DFT results

At the HSE06+D3 level, β-acetonitrile (C2H3N) [Cmc21] (at 2 GPa) shows a theoretical VBM–CBM gap of 7.74 eV.
At the rVV10 level, monoclinic C7H3F2P [P21/m] (remark: without LO-TO splitting) shows a highest Γ-point phonon frequency of 3151 cm⁻¹.
At the PBEsol level, GaAl2B2As5 [R3m] shows an atomic volume of 19.1 A^3/atom.
At the SevenNet-l3i5 (machine-learned potential) level, rhombohedral SrIn2SnO6 [R-3] (+1% biaxial strain in the (0001) plane, other dimensions held) shows a strain energy of 2.743 meV per atom and a mean biaxial stress (tension positive) of 2.661 GPa.
At the r2SCAN level, rhombohedral CuRh5Al9 [R3] (at 9 GPa) shows a volumetric change of -5.176 %.
According to HSE06, zincblende magnesium telluride (-4.5% uniaxial strain along [111], other dimensions held) has a theoretical minimum direct band gap of 3.243 eV, a strain energy of 13.63 meV per atom and a stress along the uniaxial loading direction (positive for tension) of -2.891 GPa. In experiments on unstrained MgTe (F-43m), the band gap is 3.6 eV.
At the PET-OMat-S (machine-learned potential) level, Pd3Cu3Sn2 [Pmmm] shows a bulk modulus B0 of 127 GPa.
At the PBEsol level, cubic Cs6TeSO8F2 [F-43m] (+1.5% biaxial strain in the (111) plane) shows an electron effective mass m* of 0.89 m₀.
At the r2SCAN level, tetragonal LaRu2GeSi [I4mm] (+2.25% biaxial strain in the (001) plane) shows a cell parameter a of 4.362 Å, a c of 9.884 Å, a ρ of 7.802 g cm⁻³, an average nearest-neighbor distance ⟨dNN⟩ of 2.586 Å, a shortest Ru–X distance (X in the first shell) of 2.398 Å and a longest Ru bond length in the first coordination shell of 2.472 Å.
According to PET-OMat-S+D3(BJ) (machine-learned potential), tetragonal K2PbBr6 [I4/m] has a bulk modulus B0 of 15 GPa.
At the PET-MAD-S 1.6+D3(BJ) (machine-learned potential) level, monoclinic Se2Te [C2] (remark: doubtful: it relaxed to a cell whose proportions differ from the given one's by over 8%) shows an atomic volume of 28.8 A^3/atom.
According to MS-B86bl, tetragonal SiSn [P-4m2] has a density of states within about 0.2 eV of the Fermi energy of 0.027 states/eV per atom.